| compound | symmetry | method | result | experimental value |
|---|---|---|---|---|
| CaLa2B10O19 | C2, monoclinic | r²SCAN | density 3.66 g/cm³; energy above competing phases -12 meV/atom; cohesive energy 6.86 eV/atom | density = 3.665 g/cm³ (single crystal) |
| double perovskite Rb2NaInF6 | - | HSE | theoretical band gap 7.87 eV | - |
| KBH4 | P63mc | r²SCAN | hydrostatic piezoelectric coefficient 2.1 pC/N; least principal strain coefficient in a field along the polar axis -15.8 pC/N; largest piezoelectric shear coefficient 44.5 pC/N; largest coupling of a shear thickness vibration 20.8 % | - |
| BaPbF4 | P4/mmm, tetragonal | r²SCAN | electronic permittivity 2.69; lowest optical vibration 40 cm⁻¹; top vibration frequency 336 cm⁻¹ | - |
| Ra3Mg2Hg | P-3m1 | r²SCAN | volume 43.3 Å³/atom | - |
| TlAs4O6Br | P6/mmm, hexagonal | the Bethe-Salpeter equation (on r2SCAN's bands) | total oscillator strength of the first bright exciton 6.21 per nm³; height of the lowest singlet exciton above the lowest triplet 493.2 meV; best-polarised oscillator strength of the first bright exciton 9.3 per nm³; binding energy of the lowest singlet exciton by the Bethe-Salpeter equation 0.600 eV; height of the first bright exciton above the lowest singlet 0.000 meV | - |
| double perovskite Ba2YNbO6 | - | HSE | theoretical least direct gap 4.50 eV | band gap = 3.8 eV (powder, diffuse reflectance) |
| KLiAl2Sb2 | P3m1, trigonal | r²SCAN | volume 27.8 Å³/atom | - |
| La2Ni2I | P-6m2, hexagonal | r2SCAN+rVV10 | spin polarisation of the current, negative for the minority spin 0.0 % | - |
| BaGe3 | P63/mmc, hexagonal | r²SCAN | density 5.72 g/cm³; energy above competing phases 77 meV/atom; cohesive energy 3.81 eV/atom; states at Fermi level 0.34 per eV per atom | - |
| SmThN2 | R-3m, rhombohedral | PBEsol, quasi-harmonic to first order | mean linear thermal expansion from 300 to 1000 K by PBEsol 7.7 10⁻⁶/K; mean linear thermal expansion at 300 K by PBEsol 7.0 10⁻⁶/K; mean Grüneisen parameter at 300 K by PBEsol 1.57; thermal pressure coefficient at 300 K by PBEsol 3.53 MPa/K | - |
| CsBiMgSe3 | Cmcm, orthorhombic | r²SCAN | electronic permittivity 7.15 | - |